Simulation summary

formula; space group; system; method; remark; result; experiment
GeNb3C3Sn; No. 25; -; PBEsol; -; cell volume per atom 16 A^3/atom; -
RhCu2Al2; No. 160; in the unit cell of NiCu2Al2; LAK; -; mean density of states in a window of roughly ±0.2 eV centred on EF 0.403 states/eV per atom; -
SnGe7Si4; No. 156; +1% isotropic strain within the (0001) plane; PET-MAD-S 1.6 (machine-learned potential); -; cell volume per atom 23 A^3/atom; -
SrAs2O6; No. 162; at 8 GPa; LDA; -; computed lowest direct band-gap energy E_dir 4.413 eV; -
Ag2SnWO6; R-3; -; PBEsol; -; directionally averaged hole effective mass (harmonic mean) 1.967 m0; -
In2GaN3; Cm; -; SevenNet-l3i5+D3(BJ) (machine-learned potential); -; cell volume per atom 14 A^3/atom; -
O3-NaScO2; R-3m; -1.5% biaxial strain in the (0001) plane; CHGNet 0.3.0 (machine-learned potential); -; cell volume per atom 12 A^3/atom; unstrained NaScO2 (R-3m): volume = 11.77 Å³/atom (diffraction)
Si5Ge3Sn2; R3m; +0.75% biaxial strain in the (0001) plane; PBE; -; cell volume per atom 25 A^3/atom; -
LaNdBi2; No. 166; -; PBE; -; cell volume per atom 36 A^3/atom; -
Fe2Co3Pt; No. 65; -3% isotropic strain within the (001) plane; PBE; -; "lattice parameter a 4.044 Å; b lattice parameter 12.01 Å; c lattice constant 3.030 Å; theoretical density 10.91 g/cm³; mean nearest-neighbour distance 2.468 Å; shortest center-to-vertex distance in the Co coordination polyhedron 2.448 Å"; -
Ge5Si3; Pmm2; +0.75% uniaxial strain along [100]; r2SCAN; -; "E_strain 0.536 meV per atom; uniaxial stress (tension positive) 1.133 GPa"; -
Sb4GaVO10; No. 8; -1.6% isotropic strain within the (001) plane; LDA; -; computed lowest direct band-gap energy E_dir 2.063 eV; -
HfWVC3; No. 164; at 15 GPa; MACE-MPA-0 (machine-learned potential); -; lowest q = 0 optical phonon frequency ν_opt (minus sign if imaginary) 74.80 cm⁻¹; -
Al2Se3; R3; +2.25% biaxial strain in the (0001) plane; SevenNet-0 (machine-learned potential); -; "E_strain 4.625 meV per atom; ⟨σ∥⟩ (tension positive) 1.217 GPa"; -
Cs3LuBr6; No. 225; -; PBEsol; doubtful; directionally averaged hole effective mass (harmonic mean) 2.457 m0; -
CeYCo6B4; P6/mmm; +1.5% biaxial strain in the (0001) plane; r2SCAN; doubtful; E_strain 5.216 meV per atom; -
AuBiSe2; P3m1; on the lattice of AuBiS2; PBE+D3(BJ); -; "mean nearest-neighbour distance 2.698 Å; Se-site bond distance averaged over the first neighbor shell 2.731 Å"; -
PtNi3Ge2Si2; Pm; +1.5% biaxial strain in the (001) plane, other dimensions held; PBE; -; "mean nearest-neighbour distance 2.368 Å; shortest center-to-vertex distance in the Pt coordination polyhedron 2.383 Å; distance from platinum to the furthest atom in its first coordination sphere 2.968 Å"; -
Ga4AlN5; No. 119; -0.75% isotropic strain within the (100) plane; PBEsol; -; CBM effective mass 0.19 m0; -
rutile titanium dioxide; -; -; BLYP; -; "Hill-averaged shear modulus GH 106.5 GPa; Young's modulus (Voigt–Reuss–Hill average) 270.9 GPa; elastic stiffness constant C11 249.5 GPa; elastic stiffness constant C12 160.4 GPa; elastic stiffness constant C13 140.3 GPa"; shear modulus = 111 GPa (rutile), Young's modulus = 290 GPa (rutile), C11 = 266 GPa (rutile, single crystal), C12 = 176 GPa (rutile, single crystal, 293 K), C13 = 149.57 GPa (rutile, single crystal, 298 K)
Hf5ZrN6; No. 187; -3.6% isotropic strain within the (11-20) plane; PW91; -; mean density of states in a window of roughly ±0.4 eV centred on EF 0.215 states/eV per atom; -
PZT 50/50 (Pb2ZrTiO6); No. 38; -; MS2; doubtful: it includes the strain energy of another functional's geometry; formation energy per atom -2.5 eV per atom; -
Ca2ZrTiO6; P4/mmm; -; rigid-ion Morse (force field); -; bulk modulus B 180 GPa; -
BaVO2S; No. 25; [010] axis strained uniaxially by +1.5%; PBEsol; -; magnetization M 0.2 μB/atom; -